First-principles data

compound & symmetry & system & functional & remark & result & experimental value \\
\hline
potassium hexafluoroiridate(IV) (K2IrF6) & P-3m1 & - & GW (G0W0@r2SCAN) & doubtful & calculated widest gap near the Fermi level 3.332 eV & - \\
KAu2PSe4 & I222 & Sb-on-P substitution (Sb_{P}), site fraction 1/4 & HSE06 & - & calculated widest gap near the Fermi level 1.373 eV; calculated gap between filled and empty levels 1.373 eV & - \\
In2Ga4P5As & P3m1 & Pb substituting for Ga (site 2 of 4), 6.25% Pb & HSE06 & doubtful: the run may have ended in a false, metastable or unconverged electronic or spin state & calculated widest gap near the Fermi level 0.406 eV; calculated gap between filled and empty levels 0.000 eV; net spin moment of the cell 0.000 μB; largest spin moment on one atom 0.000 μB & - \\
Hf5S8Se2 & P3m1 & - & DD-r2SCANH & - & calculated widest gap near the Fermi level 1.567 eV; calculated gap between filled and empty levels 1.567 eV & HfS1.6Se0.4 (alloy, P-3m1): band gap 1.73 eV (300 K, optical absorption edge) \\
barium zirconate (BaZrO3) & I4/mcm & Ca-on-Zr substitution (Ca_{Zr}), with 8.33% calcium & r2SCAN & - & calculated widest gap near the Fermi level 3.913 eV; calculated gap between filled and empty levels 0.000 eV & undoped BaZrO3 (cubic perovskite, Pm-3m): band gap 5.3 eV \\
Ga4Al4NP7 & P1 & Pb substituting for Ga (site 3 of 4), 1 in 8 & HISS & doubtful & calculated widest gap near the Fermi level 0.759 eV; net spin moment of the cell 0.500 μB; largest spin moment on one atom 0.150 μB & - \\
indium sulfide (In2S3) & Pbam & Se-on-S substitution (Se_{S}) (site 2 of 3), site fraction 1/24 & HSEsol & - & calculated widest gap near the Fermi level 1.984 eV; calculated gap between filled and empty levels 1.984 eV & undoped In2S3 (β, I41/amd): band gap 2.0 eV (direct) \\
AgMnO2 & C2/m & neutral O vacancy defect (Vac_{O}), 36-atom supercell & HSE06 & not the ground state & calculated widest gap near the Fermi level 0.892 eV; calculated gap between filled and empty levels 0.892 eV; net spin moment of the cell 36 μB; largest spin moment on one atom 3.615 μB & undoped AgMnO2 (C2/m): band gap 1.43 eV (powder, indirect optical transition) \\